DFT results

1. LaBiAl₂O₆ (P4/mmm): DFT (r2SCAN) volume 10.7 Å3/atom
2. AuAgSn₄ (Fd3̄m): PET-OMat-S (machine-learned potential) polycrystalline shear wave velocity 0.733 km s⁻¹, ΘD (elastic) 83.94 K
3. MoSe₂ (P6̄m2), at 1 GPa: GFN1-xTB (tight binding) (remark: doubtful: it relaxed to a cell whose proportions differ from the given one's by over 8%) calculated band gap 1.03 eV; vs lab value: MoSe2 (P-6m2): optical gap = 1.64 eV (film, 1 layer, 12 K, micro-photoluminescence)
4. Si₅GeC₄ (Imm2), +1% uniaxial strain along [100]: PET-MAD-S 1.6 (machine-learned potential) volume 12.0 Å3/atom
5. Si₄GeSn₃ (P3m1), -1.6% biaxial strain in the (0001) plane: r2SCAN+D3(BJ) (remark: doubtful: the gap is so narrow that the bands may be crossed or inverted) calculated Eg (direct) 0.097 eV
6. Ru₂AgSn₄ (R3̄m): PET-MAD-S 1.6 (machine-learned potential) volume 21.3 Å3/atom
7. TiNbC (P3m1), P3m1 order with 25% unlike pairs: SOGGA11 volume 13.9 Å3/atom
8. Cu₂Al₅ (R3̄m), -1.6% biaxial strain in the (0001) plane: SevenNet-l3i5 (machine-learned potential) volume 14.5 Å3/atom